compound; symmetry; case; expt.; method; remark; result
tetragonal KSb₄F₁₃; I-4; neutral F vacancy (VF) (site 4 of 4), 36-atom cell; -; DD-r2SCANH; -; "computed widest gap near the Fermi level 4.657 eV; computed gap between filled and empty levels 4.657 eV; net spin moment of the cell 1 μB; largest spin moment on one atom 0.161 μB"
MgZnAg4Si2S8; Amm2; -; -; LDA; -; electron effective mass 0.20 m_e
Sc6Sb2P; P-62m; neutral Sb vacancy, 27-atom cell; -; WC; doubtful: the average over energy may be far from the value at the Fermi level itself, and can even change the other way; density of states within about 0.4 eV of the Fermi level 1.220 states/eV per atom
tetragonal Zn₄Cu₂La; I4/mmm; (101)-oriented surface, 4.0 Å film; -; HSE06; -; computed band gap 0.0 eV
tetragonal NiCoScGe₂; I-4m2; (100)-oriented surface, 7.6 Å film; -; PET-OMat-S (machine-learned potential); -; surface energy 1.5 J/m2
tetragonal Ni₂RhSc₃; P4/mmm; (110)-oriented surface, 8.9 Å film; -; BEEF-vdW; -; work function 3.8 eV
tetragonal CuAgSc₄; P4/mmm; (110)-oriented surface, 6.9 Å film; -; r2SCAN; -; surface energy 1.2 J/m2
tetragonal W₂La₃N₆; I4/mmm; (101)-oriented surface, 11.7 Å film; -; r2SCAN; -; work function 2.8 eV
hexagonal RuO₃ (ruthenium trioxide); P6₃22; P dopant on an O site (PO), 1 in 18; -; PBEsol; -; density of states within about 0.4 eV of the Fermi level 0.495 states/eV per atom
Zr3C2; R-3m; (11-20) surface, 8.3 Å film; -; r2SCAN+SOC; -; work function 3.0 eV
tetragonal RbCsTeCl₄Br₂; I-4m2; -; -; TM; doubtful: it includes the strain energy of another functional's geometry; energy of mixing from Cs2TeCl4Br2 and Rb2TeCl4Br2 in the I4/mmm structure 1.589 meV/atom
orthorhombic AlIn₅; Cmmm; (010)-oriented surface, 13.2 Å film; -; PET-OMat-S (machine-learned potential); doubtful: this method may have relaxed the cell to another structure than the given one; surface energy 0.2 J/m2
V2Sn2SSe7; Cm; P substituting for Se (site 5 of 7), 14.3% P; -; HSE06+D3(BJ); doubtful: this method may have relaxed the cell to another structure than the given one; "density of states within about 0.4 eV of the Fermi level 0.137 states/eV per atom; spin polarisation near the Fermi level 54.30 %; net spin moment of the cell 4.819 μB; largest spin moment on one atom 2.453 μB"
orthorhombic GaO (gallium monoxide); Imm2; (110)-oriented surface, 11.5 Å film; -; SG4; -; work function 4.9 eV
In2Al6SnSb7; C2; close pair; -; SCAN+rVV10; doubtful: it includes the strain energy of another functional's geometry; interaction energy of the pair (negative for attraction) 0.005 eV
tetragonal In₂CuAsSe₂; I-4m2; -; -; r2SCAN; -; volume 26 Å³/atom
monoclinic PdPtTe₂Se₂; Pc; neutral Pd antisite on the Te site (PdTe) (next to 1 Pd, 2 Pt and 1 Se), 24-atom cell, from the pure elements; -; optB86b-vdW; doubtful: it includes the strain energy of another functional's geometry; formation energy 1.0 eV
monoclinic HgCd₂Mg₃Te₆; Cm; neutral Te vacancy (VTe) (site 5 of 6), 36-atom cell; -; r2SCAN; -; "mean outward shift of the defect site's first shell of neighbours -0.150 Å; largest shift of a host atom 1.833 Å"
monoclinic AlGaSSe₂; Cc; (010)-oriented surface, 17.2 Å film; -; PBEsol+D3(BJ); -; electron affinity 3.7 eV
monoclinic Pb₅SSe₃Te; Cm; neutral Pb antisite on the Se site (PbSe) (site 1 of 3), 30-atom cell, from the pure elements; -; r2SCAN+rVV10; doubtful; formation energy 2.8 eV
orthorhombic CdTiO₃ (cadmium titanate); Pmc2₁; In dopant on a Ti site (InTi), 1 in 8; -; AK13; -; "net spin moment of the cell 0.942 μB; largest spin moment on one atom 0.142 μB"
perovskite OsNaO₃; -; (100)-oriented surface, 8.0 Å film; bulk OsNaO3 (Pnma): band gap 0.1 eV (extrapolated to 0 K, by optical conductivity); PBEsol; -; computed band gap 0.0 eV
tetragonal Ni₄PdPtFe₂; P4/mmm; -; -; r2SCAN; -; "density of states within about 0.4 eV of the Fermi level 0.614 states/eV per atom; spin polarisation near the Fermi level -58.71 %; largest spin moment on one atom 3.386 μB"
orthorhombic IrWHf₂O₈; Cmmm; -; -; MGGAC; doubtful: a missing or small moment may come from starting with too little spin, or none; largest spin moment on one atom 0.000 μB